## Sn3SiGe [#160]
HISS results
theoretical energy band gap: 0.28 eV

## 2H-TaS2 [#194], +3% uniaxial strain along [11-20]
HSE06+D3(BJ) results
density of states N(E) averaged over approximately EF ± 0.2 eV: 0.589 states/eV per atom
E(ε) − E(0): 9.196 meV per atom
uniaxial tensile stress (negative in compression): 5.476 GPa

## HfTaCd [#129], on the lattice of HfTaAg
DFT (r2SCAN) results
(ρλ)_c: 26.46 10⁻¹⁶ Ω m²

## K2CdBr2Cl2 [#12], -2.25% biaxial strain in the (001) plane, other dimensions held
DFT (LDA) results
theoretical energy band gap: 2.99 eV

## Ta2Si [#140], +2.4% biaxial strain in the (110) plane, other dimensions held
DFT (PBEsol) results
frequency of the lowest Γ-point optical mode (negative values denote imaginary frequencies): 95.33 cm-1

## Pb2Hg3Te5 [#119]
r2SCAN0 results
theoretical direct gap Eg,dir: 1.696 eV

## ZnIn2SnO6 [#148]
DD-RSH-CAM results
theoretical direct gap Eg,dir: 4.146 eV

## Na2Se5 [#12]
SevenNet-l3i5 (machine-learned potential) results
average volume per atom: 26.2 A^3/atom

## B5N2SbPAs [#8]
DFT (r2SCAN) results
ρ: 4.846 g/cm3
avg. NN distance rNN: 1.760 Å
unit-cell parameter a: 16.08 Å
lattice parameter b: 3.123 Å
unit-cell edge length c: 4.388 Å
conventional unit cell angle β: 105.6 °

## Au2PdZn [P4/mmm]
MACE-MPA-0 (machine-learned potential) results
remark: without LO-TO splitting
ω_max(Γ): 160 cm-1

## BaHfAs2O8 [#147]
MACE-MPA-0+D3(BJ) (machine-learned potential) results
formation energy per atom: -2.41 eV/atom

## BaSrCdTeO6 [#8]
DFT (PBEsol) results
average volume per atom: 14.1 A^3/atom

## Cs2RbAsF6 [#225], +1.6% uniaxial strain along [110]
mBEEF results
average volume per atom: 21.7 A^3/atom

## Rh5Pt [P4/mmm]
SevenNet-l3i5 (machine-learned potential) results
average volume per atom: 14.4 A^3/atom

## Pd2AuSbSn [#156]
r2SCAN-L results
density of states N(E) averaged over approximately EF ± 0.2 eV: 0.403 states/eV per atom

## Ti3TaZn2 [P-3m1]
optPBE-vdW results
average volume per atom: 16.4 A^3/atom

## MgZn4O5 [#87]
N12 results
effective mass of electrons: 0.24 m0

## ZnSe [#180]
HSE06+D3 results
average volume per atom: 20.5 A^3/atom
experiment: ZnSe (F-43m): volume = 22.76 Å³/atom (diffraction)

## ScMnFe4 [#216]
PBEsol+DMFT results
largest long-lived d-shell local moment in the paramagnetic state: 3.717 μ_B
maximum short-time (τ = 0) d-shell moment: 3.841 μ_B

## MnFeNiGa [#216]
DFT (PBEsol) results
bulk modulus K: 209 GPa

## baddeleyite-type NbNO
hybrid DFT (HSE06) results
theoretical energy band gap: 2.81 eV
experiment: NbNO (P21/c): optical gap = 2.1 eV (at an unstated temperature, on a film)

## HfCoGe2Si2 [#160]
DFT (r2SCAN) results
ρ: 7.569 g/cm3
avg. NN distance rNN: 2.383 Å
unit-cell parameter a: 3.726 Å
unit-cell edge length c: 24.02 Å
mean distance between the hafnium site and the 8 closest atoms: 2.804 Å

## WRuAl2 [I4/mmm]
DFT (PBEsol) results
elastic stiffness c13: 159.1 GPa
elastic stiffness c33: 267.3 GPa
elastic stiffness c44: 90.71 GPa
free-carrier plasma energy averaged over all directions: 6.317 eV
intraband plasma frequency ωp (E ∥ ab): 6.472 eV
c-axis Drude plasma frequency: 5.993 eV

## Te2SeSO8 [#8], +3% biaxial strain in the (010) plane
DD-r2SCANH results
theoretical energy band gap: 5.25 eV

## CGe2Si5 [#121]
DFT (r2SCAN) results
theoretical direct gap Eg,dir: 0.535 eV

## Zr4InO2S [P-6m2]
DFT (PBEsol) results
remark: without LO-TO splitting
ω_max(Γ): 420 cm-1

## Zn3HgSSe2Te [#25]
PET-OMAD-S (machine-learned potential) results
formation energy per atom: -0.50 eV/atom

## stannite Cu2ZnGeSe4 [#121], -3.6% uniaxial strain along [100], other dimensions held
PET-MAD-S 1.6 (machine-learned potential) results
remark: without LO-TO splitting
ω_max(Γ): 263 cm-1

## ScIn3O4Cl2Br2 [#42]
r2SCAN+rVV10 results
remark: doubtful: it includes the strain energy of another functional's geometry
excess enthalpy over a mechanical mixture of Pmm2 Sc2O2ClBr and Pmm2 In2O2ClBr: 18.96 meV per atom

## Sc2CS [#160], +2% biaxial strain in the (0001) plane
vdW-DF results
average volume per atom: 16.5 A^3/atom

## AlGa4N5 [#87]
DFT (PBEsol) results
average volume per atom: 9.2 A^3/atom

## PtCu3Ag2 [#164]
DFT (PBEsol) results
remark: without LO-TO splitting
ω_max(Γ): 231 cm-1